Simulation summary

We ran DFT (LDA) on cubic PbCsI₃ and found that its computed energy gap is 0.94 eV. We ran SCAN on OsMnTi₂ (space group Fm-3m, cubic) and found that its net spin moment is 0.13 μB per atom. We ran DFT (PBEsol) on ordered Hf₀.₂₅Ti₀.₇₅O₂ (space group Cm, monoclinic) ((001) in-plane biaxial strain of -3.6%) and found that its average in-plane normal stress (+ tensile, − compressive) is -12.18 GPa. When Co₄Fe₉Mn₃ (space group Pmmm, orthorhombic) is calculated with MEAM (force field), the cell volume per atom is 11.7 Å3/atom. When PdIrGe₂ (space group P2₁, monoclinic) is calculated with DFT (PBE), the cell volume per atom is 15.6 Å3/atom. When ScGe₂SbTe₅ (space group P3m1, trigonal) is calculated with DFT (LDA) (remark: doubtful), the conduction-band effective mass is 0.26 m_0. We ran DFT (r2SCAN) on MoRe₂O₉ (space group I4/mmm, tetragonal) (I4/mmm ordering, 67% unlike pairs) (remark: doubtful: it includes the strain energy of another functional's geometry) and found that its energy relative to the P4/mmm ordering is -6.584 meV/atom. When a two-dimensional structure of Bi₂Se₂Te (biaxial in-plane strain ε = -1.5%) is calculated with HSE06@PBE, the computed lowest direct bandgap is 1.786 eV. When Sn2SSe (space group Pmn21) is calculated with vdW-DF, the E_form is -0.57 eV atom⁻¹. We ran DFT (PBEsol) on CuLaOTe (space group P4/nmm, tetragonal) (remark: without LO-TO splitting) and found that its maximum zone-center phonon frequency (no LO-TO splitting) is 403 cm-1. We ran DFT (PBEsol) on α-cristobalite-like CO₂ (space group P4₁2₁2, tetragonal) and found that its computed energy gap is 6.48 eV. When ReO3-type WO₃ ((001) in-plane biaxial strain of +1%) is calculated with DFT (PBEsol) (remark: doubtful), the conduction-band effective mass is 0.23 m_0. In experiments on unstrained WO3 (P21/c), the electron mass is 0.9 m_e (298 K, approximate value). We ran DFT (PBE) on Sn₃Pb₄Te₇ (space group C2/m, monoclinic) (uniaxial strain ε = +2% along [100]) and found that its hole effective mass mh* harmonically averaged over directions is 0.091 m_0, its energy difference ΔE with respect to the unstrained lattice is 3.451 meV/atom and its σ (uniaxial, tension positive) is 1.579 GPa. We ran SevenNet-0 (machine-learned potential) on Mn₃AlAuO₈ (space group Cm, monoclinic) (remark: doubtful: it relaxed to a cell whose proportions differ from the given one's by over 8%; without LO-TO splitting) and found that its maximum zone-center phonon frequency (no LO-TO splitting) is 664 cm-1. When ordered NbAs₀.₅P₀.₅ (space group Pc, monoclinic) (at p = 6 GPa) is calculated with PET-OMAD-S+D3(BJ) (machine-learned potential), the cell volume per atom is 15.3 Å3/atom. When dhcp Al is calculated with MEAM (force field), the elastic Debye temperature θD is 443.2 K. In the lab, Al (fcc, Fm-3m) shows a Debye temperature of 394 K (mean value). We ran DFT (PBEsol) on C14 Fe₂Sc (space group P6₃/mmc, hexagonal) (FM state) and found that its lattice parameter along the a axis is 4.823 Å, its c-axis length is 7.921 Å, its density ρ is 6.520 g/cm³ and its mean nearest-neighbour distance is 2.543 Å. In the lab, Fe2Sc (P63/mmc) shows a = 4.954, c = 8.104 Å (powder, energy-dispersive XRD at zero pressure). When V₂Ti₃Ge₃ (space group P6₃/mcm, hexagonal) is calculated with MACE-MPA-0 (machine-learned potential), the polycrystalline shear modulus in the Voigt-Reuss-Hill approximation is 72.47 GPa, the VRH Young's modulus is 188.9 GPa, the elastic constant C11 is 282.2 GPa, the elastic constant C12 is 154.8 GPa, the elastic constant C13 is 63.36 GPa and the elastic constant C33 is 319.3 GPa. We ran DFT (r2SCAN) on Zn₄RbAs₃ (space group P4/mmm, tetragonal) ((001) in-plane biaxial strain of +1.5%) and found that its energy difference ΔE with respect to the unstrained lattice is 3.090 meV/atom and its average in-plane normal stress (+ tensile, − compressive) is 1.440 GPa. We ran PET-MAD-S 1.6+D3(BJ) (machine-learned potential) on Cu₅Ag₃O₄ (space group Cm, monoclinic) (uniaxial strain ε = -0.8% along [001]) and found that its cell volume per atom is 14.1 Å3/atom. We ran WC on ordered In₀.₅Ga₀.₅N (space group P3m1, trigonal) and found that its conduction-band effective mass is 0.05 m_0. When NiCoGeSi (space group P4mm, tetragonal) is calculated with DFT (PBE), the E_form is -0.24 eV atom⁻¹. We ran DFT (PBE) on MgSnGe2Sb4 (space group Cm) and found that its DOS near EF (about ±0.2 eV) is 0.372 states/eV per atom. When Zn3Mg3N4 (space group P2/m) is calculated with DFT (PBE), the density ρ is 4.348 g/cm³, the mean nearest-neighbour distance is 1.979 Å, the lattice parameter along the a axis is 5.459 Å, the lattice parameter b is 3.438 Å, the c-axis length is 6.624 Å and the conventional-cell β is 93.04 degrees. We ran DFT (PBEsol) on CuPt-ordered GaP₀.₅As₀.₅ and found that its wavenumber of the lowest-lying optical phonon at the Brillouin zone centre (negative if imaginary) is 67.39 cm-1. When cubic ZrN is calculated with PW91, the E_form is -1.81 eV atom⁻¹. In the lab, it shows a formation enthalpy of -365.5 kJ/mol (B1). We ran PBEsol+D3(BJ) on ordered GaTe₀.₅Se₀.₅ (space group P-6m2, hexagonal) and found that its polycrystalline shear modulus in the Voigt-Reuss-Hill approximation is 22.19 GPa, its VRH Young's modulus is 55.53 GPa, its elastic constant C11 is 88.67 GPa, its elastic constant C12 is 25.19 GPa and its elastic constant C13 is 15.97 GPa. When cubic TiSrO₃ (optimized from Pm-3m input geometry) is calculated with DFT (PBE), the ΔE (vs. P4mm phase) is 1.35 meV/atom. We ran DFT (PBEsol) on bcc Ni and found that its cell volume per atom is 10.5 Å3/atom. Experimentally, Ni (Fm-3m) has a volume of 10.94 Å³/atom (diffraction). We ran DFT (r2SCAN) on Sb4AlGaN6 (space group Cm) and found that its computed energy gap is 1.34 eV. When AuKS₅ (space group Ibam, orthorhombic) (+3.6% [010]/[001] shear strain) is calculated with HSE06@PBE, the computed energy gap is 2.59 eV. We ran DFT (PBEsol) on AlScInN₃ (space group P2₁, monoclinic) and found that its conduction-band effective mass is 0.44 m_0.